When KNa3O2 (space group P-4m2, #115) is calculated with r2SCAN+D4 (remark: doubtful: it includes the strain energy of another functional's geometry), the energy of formation is -1.3 eV per atom.
We ran DFT-HSE06 on Sr2AgAuPd2Si4 (space group C222) and found that its energy of formation is -0.6 eV per atom.
We ran r2SCAN+rVV10 on WNi4Al3 (space group I4/mmm, #139) and found that its energy of formation is -0.4 eV per atom.
We ran DFT (LDA) on KSr2AsO (space group P4/mmm) and found that its energy of formation is -1.6 eV per atom.
We ran r2SCAN+SOC on Ba2HfTiRh2P4 (space group C222) and found that its energy of formation is -1.2 eV per atom.
When MoPt3Al2 (space group P4/mmm, #123) is calculated with RPA@r2SCAN, the energy of formation is -0.7 eV per atom.
When TiNb2Al2 (space group P4/mbm) is calculated with mBEEF, the energy of formation is -0.3 eV per atom.
We ran DFT-PBEsol on Rb4K4SeS3 (space group Pm, #6) and found that its energy of formation is -1.1 eV per atom.
When CsGaGeSeS3 (space group P1) is calculated with DFT-r2SCAN, the energy of formation is -0.8 eV per atom.
When Pd5Sn7 (space group I4mm, #107) is calculated with DFT-r2SCAN, the energy of formation is -0.4 eV per atom.
We ran optB88-vdW on CaAuZn2Sn (space group I4mm) and found that its energy of formation is -0.4 eV per atom.
When YCuSe2 (space group C2/m, #12) is calculated with DFT-r2SCAN, the energy of formation is -1.4 eV per atom.
When CsKRb2Mg4Sb4 (space group I4mm) is calculated with DFT-HSE06, the energy of formation is -0.7 eV per atom.
We ran DFT-r2SCAN on NbV3Se10 (space group P1, #1) and found that its energy of formation is -0.5 eV per atom.
We ran DFT-PBEsol on VMoSb4 (space group Cm, #8) and found that its energy of formation is -0.1 eV per atom.
When CaTi2O5 (space group C2, #5) is calculated with DFT (LDA) (remark: doubtful: it includes the strain energy of another functional's geometry), the energy of formation is -3.5 eV per atom.
We ran DFT-PBEsol on SrMgC4 (space group Cmmm, #65) and found that its energy of formation is 0.3 eV per atom.
When In3Al2As2Sb3 (space group R3m, #160) is calculated with SOGGA11, the energy of formation is -0.1 eV per atom.
When ZrZnIn (space group P6_3/mmc, #194) is calculated with DFT-r2SCAN, the energy of formation is -0.2 eV per atom.
We ran DFT-HSE06 on Ti2GeSi3 (space group P4/mmm, #123) and found that its energy of formation is -0.3 eV per atom.
We ran MS-PBEl on MAX-phase niobium germanium carbide and found that its energy of formation is -0.6 eV per atom.
When TeBiBr (space group P3m1, #156) is calculated with DFT (LDA), the energy of formation is -0.6 eV per atom. In the lab, it shows a formation enthalpy of -127.2 kJ/mol (298 K, from decomposition vapour pressure data).
When Pb6Se3S2 (space group C2/m, #12) is calculated with DFT-PBEsol, the energy of formation is -0.4 eV per atom.
When FeIr4Ge3 (space group P4/mmm, #123) is calculated with rev-vdW-DF2 (remark: doubtful: it includes the strain energy of another functional's geometry), the energy of formation is 0.0 eV per atom.